First-principles data

Crystal & Symmetry & Method & R2SCAN gap with the coupling [eV] & experimental value \\
\hline
BaK2Br6 & P-1, #2 & r2SCAN with spin–orbit coupling & 2.32 & - \\
ZrPbBr6 & C2/m, #12 & r2SCAN with spin–orbit coupling & 2.50 & - \\
SnGaRaH & P3m1, #156 & r2SCAN with spin–orbit coupling & 0.30 & - \\
SiAsS & P-1, #2 & r2SCAN with spin–orbit coupling & 1.51 & - \\
Ca3CdS4 & P4/mmm & r2SCAN with spin–orbit coupling & 2.11 & - \\
HgV2O2F8 & P-1 & r2SCAN with spin–orbit coupling & 3.24 & - \\
Ba(H2S)(SH)2 & Pmc21 & r2SCAN with spin–orbit coupling & 4.17 & - \\
Rh2Ba3H12 & P-3m1, #164 & r2SCAN with spin–orbit coupling & 3.26 & - \\
TlAgMoO5 & C2/c & r2SCAN with spin–orbit coupling & 1.35 & - \\
AgRbSeO4 & P63, #173 & r2SCAN with spin–orbit coupling & 2.48 & - \\
Na3HBrCl & P21/m, #11 & r2SCAN with spin–orbit coupling & 3.28 & - \\
NbSe2ICl & P-1, #2 & r2SCAN with spin–orbit coupling & 1.14 & - \\
disodium trithiocarbonate & C2/c, #15 & r2SCAN with spin–orbit coupling & 1.47 & - \\
potassium aluminium tetrafluoride & P4/mbm, #127 & r2SCAN with spin–orbit coupling & 8.18 & - \\
Zr3ScF15 & R-3c, #167 & r2SCAN with spin–orbit coupling & 6.30 & - \\
ZrTiO4 & P1 & r2SCAN with spin–orbit coupling & 3.18 & ZrTiO4 (alloy, Pbcn): band gap 3.65 eV (diffuse reflectance at room temperature) \\
Ba2CaV2O18P4 & Pc, #7 & r2SCAN with spin–orbit coupling & 2.02 & - \\
MgLaKBr6 & P-31c, #163 & r2SCAN with spin–orbit coupling & 4.25 & - \\
PbK2GeCl6 & R3, #146 & r2SCAN with spin–orbit coupling & 2.57 & - \\
Be2SnSiAs4 & I-4 & r2SCAN with spin–orbit coupling & 0.85 & - \\
InGaGeF6 & P3m1 & r2SCAN with spin–orbit coupling & 3.58 & - \\
AlBi3O6 & Cmc21, #36 & r2SCAN with spin–orbit coupling & 2.51 & - \\
AgLaBaTe3 & P21/m, #11 & r2SCAN with spin–orbit coupling & 0.94 & - \\
Cs4Sn2Te7 & C2/c & r2SCAN with spin–orbit coupling & 1.38 & - \\